Calculated properties

LDA gives the (11-20) C2MoSi surface in P63mc, no. 186 (6.2 Å film) a calculated band gap of 0.0 eV.
rSCAN predicts that LaMnSi in P4/nmm, no. 129 has a density of states within about 0.4 eV of the Fermi level of 0.779 states/eV per atom, a spin polarisation near the Fermi level of -26.91 % and a largest spin moment on one atom of 3.396 μB. Experimentally, it has an ordered moment of 3.27 μB (powder, for Mn, 1.4 K, neutron diffraction).
HSE06 predicts that a nanosheet of SSe5Sn3 in Cm, no. 8 (4 layers) has a calculated smallest direct gap of 1.392 eV. In experiments on bulk SSe5Sn3 (alloy, P-3m1), the optical gap is 1.41 eV (300 K, piezoreflectance).
PET-OMat-S+D3(BJ) (machine-learned potential) predicts that InBiSb6Te12 in Pm has a shear modulus (Hill average) of 15.58 GPa, a Young's modulus (Hill average) of 40.14 GPa, a highest zone-centre vibration of the computed cell of 166.8 cm⁻¹ and a Poisson's ratio (Hill average) of 0.288.
PBEsol predicts that Zn_In in BInSb2 in P-4m2, no. 115 (12.5% Zn) has a lattice constant a of 4.019 Å, a lattice constant c of 6.176 Å, a mean distance from the doped site to its 4 nearest neighbours of 2.591 Å and a change in volume per atom of -1.852 %.
PET-OMat-S (machine-learned potential) gives Pd4Te3S5 in R3 (remark: doubtful: the cell and its end members may not have kept one structure) an energy of mixing from PdTe2 and PdS2 in the Pa-3 structure of 69.36 meV/atom.
vdW-DF-C09 gives Ag5Zn3 in Amm2, no. 38 a volume of 15 Å³/atom.
SCAN predicts that La8PbSn5 in I-4, no. 82 has a calculated band gap of 0.0 eV.
WC predicts that the (110) FeSb2 surface in Pnnm, no. 58 (8.6 Å film) (remark: doubtful: it includes the strain energy of another functional's geometry) has a surface energy of 1.2 J/m2.
PBEsol predicts that a (001) thin film of CoIr (about 9 Å thick ({311} on the underlying cubic axes)) has a work function of 5.3 eV.
PBE predicts that the (110) fcc Hf surface (4.7 Å film) has a work function of 2.9 eV. Measurements on Hf (hcp, P63/mmc) find a work function of 3.9 eV (photoemission).
HSE06 gives the (11-20) C2FSc3 surface in P-3m1, no. 164 (9.9 Å film) a calculated smallest direct gap of 1.304 eV.